{"formula": "URhAl", "sg": "P6̄2m", "experimental value": "saturation moment per atom 0.35 μB (single crystal, 2 K, SQUID magnetometry)", "xc": "DFT (PBEsol)", "total magnetic moment per atom [Bohr magnetons per atom]": 0.59}
{"formula": "W₂MoCo₃", "sg": "Pmm2", "case": "-2.4% biaxial strain in the (010) plane", "xc": "r2SCAN meta-GGA", "N(E) within ~0.2 eV of EF [states/eV per atom]": 1.065, "strain-induced change in total energy [meV/atom]": 11.93, "average in-plane stress (σxx + σyy)/2 (tensile > 0) [GPa]": -6.495}